We ran r2SCAN on TiNb5Sb2 (P-4m2, no. 115) and found that its mean atoms-in-molecules (AIM) charge on Ti is 1.04 e, its mean atoms-in-molecules (AIM) charge on Nb is 0.28 e and its mean atoms-in-molecules (AIM) charge on Sb is -1.23 e.
When LaAu2Al (Pnma, no. 62) is calculated with r2SCAN, the formation enthalpy is -0.79 eV/atom.
When Ba7GeN6 (Pbcn, no. 60) is calculated with r2SCAN, the average volume per atom is 22.0 Å³ per atom.
When MgAg2Ga8 (C2/m, no. 12) is calculated with r2SCAN, the density of states at the Fermi level is 0.31 per eV per atom.
When Ca5Zn2Sb (I4/mcm, no. 140) is calculated with r2SCAN, the EFG tensor eigenvalue Vzz for Zn is 1.36 ×10²¹ V/m², the zinc electric field gradient (EFG) asymmetry parameter is 0.83, the modulus of the zinc nuclear quadrupole coupling e²Qq/h is 4.02 MHz, the highest NQR transition frequency for Zn is 1.09 MHz, the EFG tensor eigenvalue Vzz for Sb is 3.92 ×10²¹ V/m² and the antimony electric field gradient (EFG) asymmetry parameter is 0.00.
When Ca3AuGa3 (C2/m) is calculated with r2SCAN, the unscreened Drude plasma energy is 3.13 eV, the minimum Drude plasma frequency over polarization directions is 2.42 eV, the energy of the lowest-lying plasmon is 12.22 eV, the −ε1/ε2 at 633 nm is 0.32, the opaque-surface solar absorptance α_sol is 42 % and the VLT (10 nm film) is 33 %.
When MoCrFe (Imma) is calculated with r2SCAN, the plasma frequency is 2.55 eV, the Fermi velocity vF (rms) is 1.74 ×10⁵ m/s, the ρλ is 14.4 ×10⁻¹⁶ Ω m², the ωp,min is 2.51 eV, the plasma frequency along the direction where it is highest is 2.60 eV and the product of resistivity and electron mean free path along the most favourable axis is 13.5 ×10⁻¹⁶ Ω m².
When Mg14InBi (P-6m2) is calculated with r2SCAN, the unscreened Drude plasma energy is 4.83 eV, the minimum Drude plasma frequency over polarization directions is 4.62 eV, the energy of the lowest-lying plasmon is 11.26 eV, the −ε1/ε2 at 633 nm is 1.8, the opaque-surface solar absorptance α_sol is 15 % and the VLT (10 nm film) is 18 %.
We ran r2SCAN on Ba4FeGa2S6F4 (Pnma, no. 62) and found that its me* along c is 2.6 m₀ and its electron effective mass along the a axis is 45 m₀.
When Fe3Al (P63/mmc, no. 194) is calculated with r2SCAN, the mean atoms-in-molecules (AIM) charge on Fe is -0.44 e and the mean atoms-in-molecules (AIM) charge on Al is 1.32 e.
We ran r2SCAN on Sr3P3N7 (P2/c, no. 13) and found that its energy spacing of the two uppermost valence bands is 0.00 eV.
Experiment gives NiTa2O6 (P42/mnm) a volume of 11.33 Å³/atom (diffraction). We ran r2SCAN+U on NiTa2O6 (Pbcn, no. 60) and found that its average volume per atom is 11.2 Å³ per atom.
We ran r2SCAN on Sc2MgPd4In (P4/mmm, no. 123) and found that its shear elastic modulus is 38.6 GPa, its E-modulus is 105 GPa, its Poisson ratio (ν) is 0.36, its D_calc is 7.93 g/cm3, its bulk modulus −V(∂P/∂V) is 122 GPa and its universal anisotropic index is 1.2.
When Au2Zn (I4/mmm, no. 139) is calculated with r2SCAN, the ε2 at 3 eV excluding the intraband (Drude) term is 5.6 and the ε2 at 5 eV excluding the intraband (Drude) term is 4.4.
We ran r2SCAN on ScRuIrSn (F-43m, no. 216) and found that its mean atoms-in-molecules (AIM) charge on Sc is 1.58 e, its mean atoms-in-molecules (AIM) charge on Ru is -0.75 e, its mean atoms-in-molecules (AIM) charge on Ir is -1.44 e and its mean atoms-in-molecules (AIM) charge on Sn is 0.62 e.
We ran r2SCAN on La2Ni3AuAs4 (P-4m2, no. 115) and found that its mean atoms-in-molecules (AIM) charge on La is 1.60 e, its mean atoms-in-molecules (AIM) charge on Ni is -0.09 e, its mean atoms-in-molecules (AIM) charge on Au is -0.55 e and its mean atoms-in-molecules (AIM) charge on As is -0.59 e.
When CrPt5 (Cmmm, no. 65) is calculated with r2SCAN (remark: metallic, and in good metals electrons carry most of the heat), the B/G is 3.06, the longitudinal wave velocity is 4.30 km s⁻¹, the transverse elastic wave velocity vt is 2.05 km s⁻¹, the average acoustic velocity is 2.31 km s⁻¹, the T_Debye is 279 K and the theoretical minimum κL is 0.77 W m⁻¹ K⁻¹.
We ran r2SCAN on CaIrZnIn (Cmc21, no. 36) and found that its mean atoms-in-molecules (AIM) charge on Ca is 1.39 e, its mean atoms-in-molecules (AIM) charge on Ir is -1.54 e, its mean atoms-in-molecules (AIM) charge on Zn is 0.06 e and its mean atoms-in-molecules (AIM) charge on In is 0.10 e.
We ran r2SCAN on Sr2Mg3Zn2 (C2/m) and found that its modulus of the zinc nuclear quadrupole coupling e²Qq/h is 6.40 MHz and its highest NQR transition frequency for Zn is 1.76 MHz.
When KH2C10O8S4 (P-1, no. 2) is calculated with r2SCAN, the ε2 at 0.5 eV excluding the intraband (Drude) term is 0.00, the ε2 at 0.75 eV excluding the intraband (Drude) term is 0.00, the ε2 at 1 eV excluding the intraband (Drude) term is 0.00, the ε2 at 1.25 eV excluding the intraband (Drude) term is 0.01, the ε2 at 1.5 eV excluding the intraband (Drude) term is 0.19 and the ε2 at 2 eV excluding the intraband (Drude) term is 0.66.
We ran r2SCAN on Heusler YCu2In (Fm-3m) and found that its λ_dip (reflectance) is 660 nm and its reflectance R(λ_dip) is 47 %.
When V3Co5 (Cmmm) is calculated with r2SCAN, the plasma frequency is 2.65 eV, the Fermi velocity vF (rms) is 2.14 ×10⁵ m/s, the ρλ is 16.5 ×10⁻¹⁶ Ω m², the ωp,min is 2.47 eV, the plasma frequency along the direction where it is highest is 2.90 eV and the product of resistivity and electron mean free path along the most favourable axis is 14.3 ×10⁻¹⁶ Ω m².
We ran r2SCAN+rVV10 on Cs3KSb2O5 (Cm, no. 8) and found that its energy above hull (E_hull) is 21 meV/atom, its energy of cohesion is 3.79 eV/atom, its D_calc is 4.67 g/cm3 and its formation enthalpy with spin-orbit coupling is -1.683 eV/atom.
We ran r2SCAN on Sc3Hf4N8 (C2/m, no. 12) and found that its σ_abs/V for a small spherical nanoparticle in water at λ = 400–700 nm is 5.1 μm²/μm³ and its σ_abs/V for a small spherical nanoparticle in water at λ = 700–1350 nm is 19 μm²/μm³.